DFT results

PET-OMat-S (machine-learned potential) predicts that GePb2 (I-4m2) has a ΔE_f of 0.3 eV/atom.
PBEsol+D3(BJ) predicts that SnHgCu2Se4 (I-4, no. 82) has a ΔE_f of -0.1 eV/atom.
PET-MAD-S 1.6 (machine-learned potential) gives ordered W0.25Mo0.75N (C2/m, no. 12) (-1.2% biaxial strain in the (100) plane) a strain energy of 4.855 meV per atom and a mean in-plane stress (negative in compression) of -6.518 GPa.
PBEsol predicts that ReMoS6 (P4/m, no. 83) has a ΔE_f of -0.3 eV/atom.
MACE-MPA-0 (machine-learned potential) predicts that Ba3SnTi2O9 (P4/mmm) has a lowest Γ-point phonon frequency excluding acoustic modes (imaginary reported as negative) of -259.4 1/cm.
PBEsol gives CsNaGeF6 (F-43m, no. 216) a lowest Γ-point phonon frequency excluding acoustic modes (imaginary reported as negative) of 97.69 1/cm.
PBEsol gives ordered Mg0.5Zn0.5Se (P3m1, no. 156) a hole effective mass (harmonic mean over directions) of 0.358 mₑ, a Voigt–Reuss–Hill shear modulus of 19.20 GPa, a VRH Young's modulus of 51.59 GPa, an elastic stiffness c11 of 82.80 GPa and an elastic stiffness c12 of 43.13 GPa.
optB88-vdW predicts that ordered Ta0.5Nb0.5As0.25P0.75 (Cm, no. 8) (-1.2% biaxial strain in the (010) plane) has an atomic volume of 16 Å³ per atom.
PBEsol gives half-Heusler BiNiSc (F-43m, no. 216) a ΔE_f of -0.7 eV/atom.
PET-OMat-S (machine-learned potential) gives Ni3Pt3Ge2Si (Pm, no. 6) (-1.5% biaxial strain in the (001) plane) an atomic volume of 14 Å³ per atom.
AM05 predicts that TiP (Fm-3m) (started as C2/m) has a N(E) within ~0.4 eV of E_F of 0.620 states/eV per atom.
r2SCAN gives Sn2CuAg5 (Pmm2, no. 25) (-3% uniaxial strain along [100]) an atomic volume of 18 Å³ per atom.
PET-OMat-S (machine-learned potential) gives Sn3Hg3Ni4 (P2/m, no. 10) (-1.5% biaxial strain in the (001) plane) an atomic volume of 18 Å³ per atom.
HSE06@PBE gives 10H-SiC (P3m1) a calculated bandgap of 3.0 eV. As measured, SiC (phase not stated) has a band gap of 3.2 eV.
LAK predicts that ordered Ta0.5Nb0.5O2 (Pmmm, no. 47) has a N(E) within ~0.4 eV of E_F of 0.357 states/eV per atom.
PET-OMat-S+D3(BJ) (machine-learned potential) gives Al3B3As4P2 (Amm2) a ΔE_f of 0.4 eV/atom.
LDA gives TaMoS2Te2 (P-6m2) (-1.6% uniaxial strain along [0001]) a calculated bandgap of 0.0 eV.
PET-OMAD-S (machine-learned potential) predicts that Ge (Cmcm) has a lowest Γ-point phonon frequency excluding acoustic modes (imaginary reported as negative) of 29.34 1/cm.
SevenNet-0 (machine-learned potential) predicts that FeCo3 (C2/m, no. 12) has a lowest Γ-point phonon frequency excluding acoustic modes (imaginary reported as negative) of 110.7 1/cm.
SevenNet-l3i5 (machine-learned potential) gives B2NAs (P3m1, no. 156) (remark: doubtful: it relaxed to a cell whose proportions differ from the given one's by over 8%) a ΔE_f of 0.0 eV/atom.
PBE gives GaYN2 (P-4m2, no. 115) (+1.5% uniaxial strain along [001]) an electron band mass of 0.22 mₑ.
HSE06@PBE predicts that ordered Mg0.25Zn0.75O (P-43m, no. 215) has a calculated bandgap of 3.0 eV. In experiments on Mg0.25Zn0.75O (alloy, wurtzite, P63mc), the band gap is 3.8 eV (film, 300 K, optical absorption).
PBE gives ordered In0.25Ga0.75N (P3m1, no. 156) (-0.5% biaxial strain in the (0001) plane) an atomic volume of 13 Å³ per atom.
PBEsol predicts that Sn2ReMoTe8 (P3m1, no. 156) (remark: doubtful) has a maximum local spin moment of 0.000 Bohr magnetons.